DFT results

Task: estimate the r2SCANh result for monoclinic Ga2Se3.
Answer: calculated band gap 2.2 eV
In the lab, it shows a band gap of 1.96 eV (β, 300 K, indirect, electroabsorption).

Q: What does DFT-HSE06 give for In2HfS3 (P21/m, #11)?
A: The calculated band gap is 0.4 eV.

Q: What does G0W0@HSE06 with spin-orbit coupling give for Li3LaAs2 (P-3m1, #164) (start: HSE06)?
A: The calculated band gap is 1.0 eV.

Task: estimate the r2SCAN+rVV10 result for Ag3PSe4 (I-42m, #121).
Answer: calculated band gap 0.6 eV

Task: estimate the r2SCANh result for BaSr3Ti4O12 (P4/mmm, #123).
Answer: calculated band gap 3.1 eV
In experiments on Ba0.25Sr0.75TiO3 (alloy, Pm-3m), the band gap is 3.4 eV (film, UV-vis spectrophotometry).

Task: estimate the DFT-r2SCAN result for SrCaCd2O4 (Cmmm, #65).
Answer: calculated band gap 0.8 eV

Q: What does DFT-r2SCAN give for InAl2F9 (P-3c1, #165)?
A: The calculated band gap is 6.7 eV.

Task: estimate the DFT-HSE06 result for cotunnite-type CaH2.
Answer: calculated band gap 4.0 eV

Q: What does an optimally tuned hybrid with spin-orbit coupling give for InSe3 (P1, #1)?
A: The calculated band gap is 1.9 eV.

Task: estimate the DFT-HSE06 result for Li3ScBr6 (C2, #5).
Answer: calculated band gap 4.7 eV

Task: estimate the DD-r2SCANH with spin-orbit coupling result for Cd3BeTe4 (P-43m).
Answer: calculated band gap 2.1 eV

Q: What does DFT-r2SCAN give for Ag3SbO4 (P41, #76)?
A: The calculated band gap is 0.3 eV.

Q: What does DFT-HSE06 give for Cs2WSe4 (Pnma, #62)?
A: The calculated band gap is 2.3 eV.

Q: What does DD-r2SCANH with spin-orbit coupling give for Pb2IClF2 (P4mm, #99)?
A: The calculated band gap is 3.5 eV.

Task: estimate the DFT-r2SCAN result for TbFe3B2 (P6/mmm, #191) (remark: 4f levels left out).
Answer: calculated band gap 0.0 eV

Q: What does DFT-HSE06 give for GeSb4Se4 (P-3m1)?
A: The calculated band gap is 0.4 eV.

Task: estimate the r2SCAN+rVV10 result for Sr(N3)2 (Fddd, #70).
Answer: calculated band gap 4.1 eV

Task: estimate the G0W0 with spin-orbit coupling result for zinc-blende BePo (F-43m, #216).
Answer: calculated band gap 1.9 eV

Q: What does DD-RSH-CAM with spin-orbit coupling give for Lu2ZrO5 (Cmcm, #63)?
A: The calculated band gap is 7.3 eV.

Task: estimate the DFT-r2SCAN result for Sc2RuAu (Fm-3m).
Answer: calculated band gap 0.0 eV

Q: What does r2SCANh give for Sr3Ge2O7 (I4/mmm)?
A: The calculated band gap is 3.3 eV.

Task: estimate the DFT-HSE06 result for Mg4Ga2N (I41/amd, #141).
Answer: calculated band gap 0.0 eV